Calculations on Sn (Pm-3m) (at 8 GPa) with GFN1-xTB (tight binding) yield a volume per atom of 22.5 A^3/atom. In experiments on Sn (I41/amd) at ambient pressure, the volume is 27.05 Å³/atom (diffraction).

Calculations on ordered W0.5Mo0.5B2 (R-3m) (-1.5% biaxial strain in the (10-10) plane) with PET-OMAD-S (machine-learned potential) yield a volume per atom of 8.8 A^3/atom.

Calculations on PtPdSi (P-43m) with PET-OMat-S (machine-learned potential) yield a volume per atom of 15.7 A^3/atom.

Calculations on Cs2Se (P63/mmc) (at 1 GPa) with DFT-LDA yield a volume per atom of 36.2 A^3/atom.

With DFT-LDA, we obtain for PtFe (Pm-3m) (remark: not the ground state) a volume per atom of 13.2 A^3/atom. In the lab, PtFe (P4/mmm) shows a volume of 13.80 Å³/atom (diffraction).

With DFT (PBEsol), we obtain for ordered Sn0.5Ge0.5 (F-43m) a volume per atom of 28.8 A^3/atom.

Calculations on FeCoPd (I4mm) with DFT (PBE) yield a volume per atom of 13.0 A^3/atom.

With DFT (PBE), we obtain for Pt3PdGeSi3 (Pm) (-1.5% biaxial strain in the (100) plane) a volume per atom of 15.5 A^3/atom.

With r2SCAN meta-GGA, we obtain for Sr2SnTiO6 (Pmm2) a volume per atom of 12.7 A^3/atom.

Calculations on Na4SnS4 (P-421c) (-2% uniaxial strain along [110]) with DFT (PBE) yield a volume per atom of 24.2 A^3/atom.

With PET-MAD-S 1.6 (machine-learned potential), we obtain for ordered Ge0.125Si0.875 (Cm) a volume per atom of 20.5 A^3/atom.

Calculations on ScNbO4 (P-4m2) (at 8 GPa) with DFT (PBE) yield a volume per atom of 10.4 A^3/atom.